First-principles data

According to DFT-PBEsol, a (11-20)-oriented rhombohedral ordered Mg<sub>0.5</sub>Zn<sub>0.5</sub>Te surface (space group R3m, rhombohedral) (4.4 Å slab) has an ionization potential (IP) of 5.7 eV. At the HSE06@PBE level, a (001)-oriented orthorhombic CdAs surface (space group Pbca, orthorhombic) (4.1 Å slab) shows an ionization potential (IP) of 5.0 eV. At the DFT-PBE level, a (001)-oriented B1 AlN surface (4.0 Å slab) shows an ionization potential (IP) of 5.0 eV. As measured, AlN (P63mc) has an ionisation energy of 9.5 eV (air-exposed epitaxial film, unchanged after sputter and anneal, synchrotron ARUPS). At the DFT-PBEsol level, the (110) surface of chalcopyrite CuInS2 (space group I-42d) (5.8 Å film) shows an ionization potential (IP) of 5.2 eV. Experiment gives CuInS2 (I-42d) an ionisation energy of 5.05 eV. At the DFT-PBE level, an ultrathin sheet of HfSe<sub>2</sub> shows an ionization potential (IP) of 5.4 eV. At the HSE06@PBE level, a (110)-oriented monoclinic AgPS<sub>3</sub> surface (space group C2/m, monoclinic) (5.7 Å slab) shows an ionization potential (IP) of 6.5 eV. According to HSE06@PBE, an ultrathin sheet of monoclinic BiSbTe<sub>3</sub> (space group P2/m, monoclinic) (1 ML) has an ionization potential (IP) of 5.2 eV. According to DFT (LDA), a (11-20)-oriented rhombohedral ordered Ga<sub>0.75</sub>Al<sub>0.25</sub>As surface (space group R3m, rhombohedral) (8.0 Å slab) has an ionization potential (IP) of 5.1 eV. At the HSE06@PBE level, a (100)-oriented β-Ga<sub>2</sub>O<sub>3</sub> surface (17.9 Å slab) shows an ionization potential (IP) of 8.4 eV. According to rev-vdW-DF2, an ultrathin sheet of hexagonal BN (space group P-6m2, hexagonal) (number of layers: 4) (remark: doubtful) has an ionization potential (IP) of 6.0 eV. At the DFT-PBE level, a (100)-oriented alpha-cristobalite SiO<sub>2</sub> surface (7.4 Å slab) shows an ionization potential (IP) of 8.0 eV. When SiO2 (amorphous) is measured, the ionisation energy is 9.4 eV. At the DFT-PBE level, a (010)-oriented monoclinic Ga<sub>2</sub>AlNP<sub>2</sub> surface (space group Cm, monoclinic) (7.3 Å slab) shows an ionization potential (IP) of 5.5 eV. According to r²SCAN+rVV10, a (001)-oriented monoclinic ordered Si<sub>0.5</sub>Ge<sub>0.5</sub> surface (space group C2/c, monoclinic) (4.8 Å slab, dangling bonds saturated with H) has an ionization potential (IP) of 5.1 eV. At the DFT-PBE level, a (111)-oriented c-Si surface (12.6 Å slab, dangling bonds saturated with H) shows an ionization potential (IP) of 4.8 eV. According to DFT-r2SCAN, a (100)-oriented monoclinic In<sub>2</sub>O<sub>3</sub> surface (space group C2/m, monoclinic) (5.8 Å slab) has an ionization potential (IP) of 6.5 eV. Measurements on In2O3 (Ia-3) find an ionisation energy of 8.15 eV. At the DFT-PBEsol level, a (100)-oriented surface of lithium tetrabromoaluminate (space group Cmmm) (thickness t = 8.4 Å) shows an ionization potential (IP) of 6.2 eV. According to DFT-r2SCAN, the (001) surface of HfO2 (space group Pbca) (15.2 Å film) has an ionization potential (IP) of 7.5 eV. At the DFT-PBEsol level, a (001)-oriented tetragonal PbWS<sub>4</sub> surface (space group I4<sub>1</sub>/a, tetragonal) (11.6 Å slab) shows an ionization potential (IP) of 6.1 eV. According to DFT-PBEsol, a (0001)-oriented beta-Ge<sub>3</sub>N<sub>4</sub> surface (4.6 Å slab) has an ionization potential (IP) of 6.1 eV. According to DFT-HSE06, a (11-20)-oriented trigonal ordered In<sub>0.5</sub>Ga<sub>0.5</sub>P surface (space group P3m1, trigonal) (4.0 Å slab) has an ionization potential (IP) of 6.1 eV. According to r²SCAN+rVV10, the (110) surface of ScInN2 (space group P4/mmm) (9.1 Å film) has an ionization potential (IP) of 3.9 eV. According to WC, the (101) surface of MgTaNbO6 (space group P-421m) (8.4 Å film) has an ionization potential (IP) of 7.5 eV. According to DFT-PBE, a (100)-oriented rutile TiO<sub>2</sub> surface (space group P4<sub>2</sub>/mnm, tetragonal) (11.5 Å slab) has an ionization potential (IP) of 7.6 eV. Measurements on TiO2 (P42/mnm) find an ionisation energy of 8 eV ((110) face). According to DFT-PBEsol, a (11-20)-oriented trigonal Sr<sub>2</sub>PH surface (space group P3m1, trigonal) (8.8 Å slab) has an ionization potential (IP) of 3.3 eV.